{"formula": "Zn2STe", "sg": "R3m, no. 160", "case": "+0.8% (0001) biaxial strain", "xc": "PBEsol", "wavenumber of the lowest-lying optical phonon at the Brillouin zone centre (negative if imaginary) [cm-1]": 49.08}
{"formula": "1T-HfSe2", "sg": "P-3m1", "case": "+3% biaxial strain in the (0001) plane", "xc": "LDA", "wavenumber of the lowest-lying optical phonon at the Brillouin zone centre (negative if imaginary) [cm-1]": 95.07}
{"formula": "In2GaAlP4", "sg": "Pmm2, no. 25", "xc": "PET-OMAD-S (machine-learned potential)", "wavenumber of the lowest-lying optical phonon at the Brillouin zone centre (negative if imaginary) [cm-1]": 60.86}
{"formula": "ScPdSn", "sg": "F-43m, no. 216", "case": "constrained to the ThPdSn lattice", "xc": "PBEsol", "wavenumber of the lowest-lying optical phonon at the Brillouin zone centre (negative if imaginary) [cm-1]": 95.94}
{"formula": "Sn2GeSi", "sg": "P3m1, no. 156", "xc": "PET-OMAD-S (machine-learned potential)", "wavenumber of the lowest-lying optical phonon at the Brillouin zone centre (negative if imaginary) [cm-1]": 41.92}
{"formula": "MoTa2", "sg": "P-3m1, no. 164", "xc": "PBEsol", "wavenumber of the lowest-lying optical phonon at the Brillouin zone centre (negative if imaginary) [cm-1]": 122.7}
{"formula": "SnGeTe2", "sg": "R-3m, no. 166", "case": "(0001) plane strained biaxially by +3.6%, remaining dimensions unchanged", "xc": "MACE-MPA-0 (machine-learned potential)", "wavenumber of the lowest-lying optical phonon at the Brillouin zone centre (negative if imaginary) [cm-1]": -78.38}
{"formula": "YGaAl2N4", "sg": "P3m1", "xc": "PET-OMat-S (machine-learned potential)", "wavenumber of the lowest-lying optical phonon at the Brillouin zone centre (negative if imaginary) [cm-1]": 83.83}
{"formula": "cristobalite-type boron phosphate", "sg": "I-4, no. 82", "case": "+0.8% (001) biaxial strain", "xc": "PBEsol", "wavenumber of the lowest-lying optical phonon at the Brillouin zone centre (negative if imaginary) [cm-1]": 218.4, "relative permittivity ε_r (electronic contribution, averaged over directions)": 2.619, "long-wavelength refractive index n_∞ averaged over polarisation directions": 1.618, "refractive index difference n_e − n_o": 0.003, "experiment": "unstrained BPO4 (I-4): size of the birefringence = 0.0052 (at 1014 nm); unstrained BPO4 (high-cristobalite type, I-4): refractive index = 1.597 (at 589 nm, mean index); unstrained BPO4 (tetragonal I-4): electronic permittivity = 2.7 (single crystal, in the basal plane, 300 K, FTIR reflectivity)"}
{"formula": "GaBP2", "sg": "R3m, no. 160", "case": "-2% (0001) biaxial strain", "xc": "PBE", "wavenumber of the lowest-lying optical phonon at the Brillouin zone centre (negative if imaginary) [cm-1]": 125.9}
{"formula": "rock-salt lithium hydride", "case": "-2% (001) biaxial strain", "xc": "PBEsol", "wavenumber of the lowest-lying optical phonon at the Brillouin zone centre (negative if imaginary) [cm-1]": 562.0, "relative permittivity ε_r (electronic contribution, averaged over directions)": 4.774, "long-wavelength refractive index n_∞ averaged over polarisation directions": 2.185, "refractive index difference n_e − n_o": 0.054, "experiment": "unstrained LiH (Fm-3m): electronic permittivity = 3.6 (low temperature), refractive index = 1.9 (prism indices at 436-589 nm extrapolated to infinite wavelength)"}
{"formula": "LiCdBi", "sg": "F-43m, no. 216", "xc": "PET-OMat-S (machine-learned potential)", "wavenumber of the lowest-lying optical phonon at the Brillouin zone centre (negative if imaginary) [cm-1]": 104.6}
{"formula": "CdGeI4", "case": "free-standing 2D crystal", "xc": "PET-OMat-S (machine-learned potential)", "wavenumber of the lowest-lying optical phonon at the Brillouin zone centre (negative if imaginary) [cm-1]": 37.32}
{"formula": "V2CN", "sg": "P4/mmm, no. 123", "case": "-1.6% (110) biaxial strain", "xc": "GFN1-xTB (tight binding)", "wavenumber of the lowest-lying optical phonon at the Brillouin zone centre (negative if imaginary) [cm-1]": 137.7}
{"formula": "Nb3GeO8", "sg": "P4/mmm", "xc": "PBE+U", "wavenumber of the lowest-lying optical phonon at the Brillouin zone centre (negative if imaginary) [cm-1]": -172.1}
{"formula": "SbSeBr", "sg": "Pnma", "xc": "PBE+D3(BJ)", "wavenumber of the lowest-lying optical phonon at the Brillouin zone centre (negative if imaginary) [cm-1]": 24.96}